Computed values

DFT (PBE) gives NaLiC2 [Imm2] a volume per atom of 15.5 Å³/atom.
r²SCAN+D3(BJ)-ATM predicts that the point defect Se_Cl in orthorhombic SrBiO2Cl [Cmcm] (25% Se substitution) has a net spin magnetic moment per cell of 1 μ_B and a maximum local spin moment of 0.429 μ_B.
DFT (LDA) predicts that the (11-20) surface of Si2CGe [P3m1] (3.4 Å film) has a work function Φ of 4.72 eV.
DFT (PBEsol) predicts that trigonal InGa5As6 [P31m] has a single-crystal elastic constant C33 of 145.8 GPa, a single-crystal elastic constant C44 of 31.51 GPa, a Poisson's ratio (Hill) of 0.257, an empirically estimated Vickers hardness of 5.865 GPa, a polycrystalline P-wave velocity of 4.702 km/s and a v_t (polycrystal) of 2.688 km/s.
DFT (r2SCAN) predicts that the (11-20) face of rhombohedral AlBiO3 [R-3] (film thickness 10.1 Å) has an E_vac − E_CBM of 2.99 eV.
DFT (PBE) predicts that the (010) surface of NiCu2 [Immm] (5.4 Å film) has an average nearest-neighbor distance ⟨d_NN⟩ of 2.508 Å, a vertical distance between the film's topmost and bottommost nuclei of 3.525 Å and a minimum interatomic distance of 2.496 Å.
DFT (r2SCAN) gives the point defect In_Si (site 2 of 2) in orthorhombic SiGe [I2_12_12_1] (1 in every 16 substituted) a substitutional energy of 0.94 eV.
PET-MAD-S 1.6 (machine-learned potential) predicts that the point defect Cd_Cu in marcasite-type CuSe2 (1 in every 8 substituted) has a substitutional energy of -0.51 eV.
SevenNet-0 (machine-learned potential) predicts that monoclinic MnFeGaAs [P2_1] (remark: without LO-TO splitting) has a highest phonon wavenumber at q = 0 (without LO–TO splitting) of 278 cm-1.
LDA+U gives rutile-type CoF2 a maximum local spin moment of 2.772 μ_B. Experiment gives it an ordered moment of 2.57 μB (for Co, at a low temperature).
DFT (PBEsol) predicts that cubic Pb4Te3S [Pm-3m] has a bulk elastic modulus of 48 GPa.
PET-MAD-S 1.6 (machine-learned potential) predicts that the neutral point defect Ti_Zr in orthorhombic ZrTiSi2 [Pmc2_1] (32-atom simulation cell, with respect to the elemental phases) has a formation enthalpy of 0.40 eV.
PBE+D3(BJ) gives a 2D sheet of rhombohedral BiSbTe3 [R3m] (layer count 2) an energy of cleavage of 0.47 J m⁻².
HSE06@PBE gives a sheet of InGaSe2 [R3m] (1 layer) a calculated VBM–CBM gap of 2.35 eV.
r²SCAN+D3(BJ) predicts that a 2D sheet of hexagonal BiTeCl [P6_3mc] (layer count 1) has a calculated lowest direct bandgap of 2.217 eV. As measured, BiTeCl (P63mc) has a band gap of 0.77 eV (an absorption edge that doping may raise slightly, at 5 K, by infrared transmission, on thin flakes).
rVV10 gives a 2D sheet of monoclinic Bi3SbSeTe5 [Cm] (layer count 1) an energy of cleavage of 0.42 J m⁻².
hybrid DFT (HSE06) predicts that a 2D sheet of rhombohedral GaS [R-3m] (layer count 2) has an E_vac − E_CBM of 3.55 eV.
DFT (PBE) predicts that the neutral point defect H_i in trigonal Al2PAs [P3m1] (36-atom host supercell) (remark: doubtful) has a net spin magnetic moment per cell of 0.498 μ_B and a maximum local spin moment of 0.091 μ_B.
DFT (PBEsol) predicts that hexagonal Zn3CdTe4 [P6_3mc] has a theoretical density of 5.786 g/cm³, an average nearest-neighbor distance ⟨d_NN⟩ of 2.651 Å, a lattice parameter a of 8.704 Å, a lattice parameter c of 7.164 Å, a mean separation ⟨d⟩ between cadmium and its 4 closest neighbors of 2.788 Å and a mean separation ⟨d⟩ between zinc and its 4 closest neighbors of 2.636 Å.
DFT (PBEsol) gives a slab model of the (110) surface of CoPt (≈11-Å-thick layer) a work function Φ of 5.25 eV.
AM05 gives rhombohedral LaY2ScO6 [R3] a formation energy per atom of -3.54 eV/atom.
DFT (PBE) predicts that the (11-20) surface of GaAlN2 [P3m1] (9.4 Å film) has an ionization potential (IP) of 5.82 eV.
DFT (PBE) predicts that the neutral point defect v_Zn (site 1 of 3) in trigonal CdZn3O4 [P3m1] (32-atom simulation cell, with respect to the elemental phases) has a formation enthalpy of 5.08 eV.
HSE06@PBE predicts that the (11-20) face of rhombohedral K4PtPd [R-3m] (film thickness 8.0 Å) has a calculated lowest direct bandgap of 1.084 eV.